rhombohedral Mn2PBr (space group R3m) by rev-vdW-DF2 → V/N 19 Å^3/atom
distorted inverse spinel lithium copper vanadate, -4.5% (010) biaxial strain by DFT-PBEsol → V/N 9 Å^3/atom [lab value: unstrained LiCuVO4 (Imma): volume 10.26 Å³/atom (diffraction)]
Li2SnTeO6 (space group R3) by SevenNet-l3i5 (machine-learned potential) → V/N 11 Å^3/atom [lab value: Li2SnTeO6 (Pnn2): volume 10.89 Å³/atom (diffraction)]
monoclinic ordered NiGe0.375Si0.625 (space group Cm), -2.4% [010] uniaxial strain by PET-OMat-S (machine-learned potential) → V/N 13 Å^3/atom
orthorhombic NbTiGe2Si2 (space group F222) by MACE-MPA-0 (machine-learned potential) → V/N 15 Å^3/atom
δ-Ni2Al3 (space group P-3m1) by DFT-PBE → V/N 14 Å^3/atom
rutile germanium(IV) oxide, P = 12 GPa by TPSS → V/N 9 Å^3/atom [lab value: GeO2 (P42/mnm) at ambient pressure: volume 9.26 Å³/atom (diffraction)]
trigonal ordered SnS0.5Se0.5Te (space group P3m1) by r2SCAN+rVV10 → V/N 28 Å^3/atom
4H-SiC (space group P63mc), started as P63mc (form 2) by rev-vdW-DF2 → V/N 10 Å^3/atom [lab value: SiC (24-layer polytype, R3m): volume 10.37 Å³/atom (diffraction)]
TiAl (space group P4/nmm) by optB86b-vdW → V/N 16 Å^3/atom
cubic barium dihydride (space group Fm-3m) by SCAN → V/N 21 Å^3/atom [lab value: BaH2 (Pnma): volume 18.54 Å³/atom (diffraction)]
tetragonal ordered In0.5Ga0.5Bi (space group P4/mmm) by PET-OMat-S (machine-learned potential) (remark: doubtful: it relaxed to a cell whose proportions differ from the given one's by over 8%) → V/N 28 Å^3/atom